1. In$_7$P$_5$Sb$_2$ (#8), Ga dopant on an In site (GaIn) (site 6 of 7), 1 of 21 replaced: hybrid DFT (HSE06) calculated E$_{gap}$ (HOMO-LUMO) 0.000 eV
2. Sc$_2$SeS (#160): mTASK electronic DOS in a window of about ±0.2 eV centered on the Fermi energy 0.157 states/eV per atom, Fermi-surface average of v$_F$ 2.721 10⁵ m/s
3. Cs$_2$TlMnCl$_6$ (#225), neutral Tl-on-Cs antisite (TlCs), calculated in a cell of 40 atoms: DFT (PBEsol) electronic DOS in a window of about ±0.4 eV centered on the Fermi energy 0.176 states/eV per atom, spin polarisation of the electronic states near the Fermi level 99.94 %, total magnetic moment per cell 16 μ_B, maximum spin magnetic moment on a single atom 3.736 μ_B
4. distrontium stannate (#138), Ir dopant on a Sn site (IrSn), 1 of 4 replaced: DSH calculated largest energy gap near the Fermi level 3.562 eV, calculated E$_{gap}$ (HOMO-LUMO) 3.562 eV, total magnetic moment per cell 1 μ_B, maximum spin magnetic moment on a single atom 0.628 μ_B [measured: undoped Sr2SnO4 (Cmce): optical gap 4.6 eV (roughly, at an unstated temperature, by optical absorption)]
5. TaMo2 (I4/mmm), neutral Ta vacancy, 27-atom cell: vdW-DF-cx electronic DOS in a window of about ±0.4 eV centered on the Fermi energy 0.670 states/eV per atom
6. InAl3P2As2 (Amm2), neutral Al vacancy (site 1 of 2), 32-atom cell: rVV10 (remark: doubtful) total magnetic moment per cell 0.185 μ_B, maximum spin magnetic moment on a single atom 0.018 μ_B
7. 3R-Lu$_2$CCl$_2$, freestanding sheet, N = 2 layers: r2SCAN+D3(BJ) EA 4.61 eV
8. Co$_4$Pt$_3$Pd (#123): MACE-MPA-0 (machine-learned potential) elastic constant C$_{44}$ 132.6 GPa, Poisson's ratio from the Hill-averaged bulk and shear moduli 0.293
9. CaZn$_2$GaSi, (100)-cut slab, film thickness ~8 Å, plane indexed on the ordered lattice: DFT (r2SCAN) (remark: doubtful) electronic DOS in a window of about ±0.2 eV centered on the Fermi energy 0.265 states/eV per atom
10. TaW$_2$Mo (#47), neutral vacant W site (VW) (next to 4 Ta and 4 W), relative to the pure elements, supercell of 32 atoms: DFT (r2SCAN) formation enthalpy 4.01 eV
11. Sn$_2$Pt$_2$S$_7$Te (#8), neutral vacant S site (VS) (site 1 of 5), relative to the pure elements, supercell of 24 atoms: MS2 (remark: doubtful: it includes the strain energy of another functional's geometry) formation enthalpy 1.78 eV
12. Hf2Al2Si2C5 (R3m), neutral Al-on-Hf antisite (6-fold site), 44-atom cell, from the pure elements: OFR2 (remark: doubtful: it includes the strain energy of another functional's geometry) formation enthalpy 3.03 eV